Calculated properties

Crystal, Space group, Theory, Remark, Mean atomic volume [A^3/atom], measured
rhombohedral ZnMgSiGeO6, R3, rigid-ion Morse (force field), -, 9, -
orthorhombic titanium orthosilicate, Cmmm, MACE-MPA-0 (machine-learned potential), -, 9, -
WCoCuAl, P4mm, EAM (force field), doubtful: it relaxed to a cell whose proportions differ from the given one's by over 8%, 14, -
orthorhombic ZnCd3Te3Se, Amm2, AM05, -, 31, -
CsCl-type AgMg, -, DFT-PBE, -, 19, volume 16.85 Å³/atom (diffraction)
orthorhombic BZO, Imma, rigid-ion Morse (force field), -, 15, BaZrO3 (Pm-3m): volume 14.73 Å³/atom (diffraction)
monoclinic In4AlAs3Sb2, Cm, PBEsol+D3(BJ), -, 29, -
orthorhombic BaPb3HF7, Amm2, SevenNet-0 (machine-learned potential), -, 18, -
cubic TlMgLi2, Fm-3m, DFT-PBEsol, -, 18, volume 19.68 Å³/atom (diffraction)
InAlS3, Cm, PET-OMAD-S (machine-learned potential), -, 21, -
orthorhombic MoTiSi4, F222, optB88-vdW, -, 14, -
cubic W5Nb3, Im-3m, DFT-PBEsol, -, 16, -
tetragonal BiSrBaSb5, P4/mmm, DFT-PBE, -, 31, -
cubic AuW, Pm-3m, DFT-PBE, -, 17, -
monoclinic Zn8Cd2S8TeSe, Pm, Stillinger-Weber (force field), -, 22, -
stolzite (PWO), -, DFT-PBEsol, -, 15, "volume 15.04 Å³/atom (290 K, diffraction)"